NbRbCl6 (C2/m)
functional: DFT (r2SCAN)
volume: 29.1 Å³ per atom

PbSr3O4 (Pm-3m)
functional: HSE03
volume: 17.3 Å³ per atom

MgBi2O6 (P42/mnm)
functional: DFT (PBEsol)
volume: 12.8 Å³ per atom

AuAg4CuSn4 (Pm), -0.5% biaxial strain in the (100) plane
functional: SevenNet-l3i5 (machine-learned potential)
volume: 22.0 Å³ per atom

ZrO2 (P42/nmc)
functional: DFT (r2SCAN)
volume: 11.3 Å³ per atom
experimental value: volume 11.13 Å³/atom (diffraction)

MoTa7 (I4/mmm), biaxially strained by +0.5% in the (001) plane
functional: DFT (PBEsol)
volume: 17.4 Å³ per atom

AgCo2 (I4/mmm)
functional: EAM (force field)
volume: 13.3 Å³ per atom

AlIn2P2As (P3m1)
functional: BEEF-vdW
volume: 25.6 Å³ per atom

LaYAg3Zn (Cm), +1% biaxial strain in the (100) plane
functional: SevenNet-l3i5 (machine-learned potential)
volume: 23.3 Å³ per atom

AuLi2Sb (F-43m)
functional: DFT (LDA)
volume: 16.9 Å³ per atom
experimental value: volume 16.71 Å³/atom (diffraction)

V2TaIr9 (P4/mmm)
functional: hybrid DFT (HSE06)
volume: 14.0 Å³ per atom

monoclinic CBr4 (C2/c), at 8 gigapascals
functional: HSE06+D3(BJ)
volume: 21.2 Å³ per atom
experimental value: CBr4 (C2/c) at ambient pressure: volume 31.88 Å³/atom (diffraction)

Ni7CoSi2Ge2 (Pm), biaxially strained by -2% in the (010) plane
functional: DFT (PBEsol)
volume: 10.8 Å³ per atom

MnNi10 (C2/m)
functional: DFT (PBEsol)
volume: 10.5 Å³ per atom

ScYSe2O6F2 (Pm), biaxially strained by +1.6% in the (010) plane
functional: DFT (r2SCAN)
volume: 16.0 Å³ per atom

Zn2La (Imma)
functional: DFT (PBEsol)
volume: 21.0 Å³ per atom
experimental value: volume 23.00 Å³/atom (diffraction)